{"compound": "Cu3SF", "space_group": "P-62c, hexagonal", "method": "r²SCAN+rVV10", "volume [Å3/atom]": 14.1}
{"compound": "Dy2PdGeO6", "space_group": "C2/c, monoclinic", "method": "r²SCAN", "volume [Å3/atom]": 13.3}
{"compound": "Sc5C3As", "space_group": "Cmcm, orthorhombic", "method": "r²SCAN", "volume [Å3/atom]": 15.5}
{"compound": "V3Mn6AlSi2", "space_group": "Immm", "method": "r²SCAN", "volume [Å3/atom]": 13.3}
{"compound": "Sr4SiSe2", "space_group": "C2/m, monoclinic", "system": "no spin", "method": "r²SCAN", "volume [Å3/atom]": 34.5}
{"compound": "MnCoGe", "space_group": "P4/nmm, tetragonal", "method": "r²SCAN", "volume [Å3/atom]": 13.7}
{"compound": "Ru3Te5", "space_group": "C2/c, monoclinic", "method": "r²SCAN+rVV10", "volume [Å3/atom]": 21.8}
{"compound": "AlPO4", "space_group": "P-4m2", "method": "r²SCAN", "volume [Å3/atom]": 10.4, "experimental value": "AlPO4 (P3121): volume = 12.86 Å³/atom (diffraction)"}
{"compound": "In4B", "space_group": "C2/m", "method": "r²SCAN", "volume [Å3/atom]": 22.8}
{"compound": "Mg2(CH2O2N)(BO3)", "space_group": "C2, monoclinic", "method": "r²SCAN+rVV10", "volume [Å3/atom]": 10.9}
{"compound": "CaMgFeTe3", "space_group": "Cm, monoclinic", "method": "r²SCAN", "volume [Å3/atom]": 31.0}
{"compound": "NiCl2", "space_group": "Fd-3m, cubic", "method": "r²SCAN+U+rVV10", "volume [Å3/atom]": 19.8, "experimental value": "NiCl2 (R-3m): volume = 20.31 Å³/atom (diffraction)"}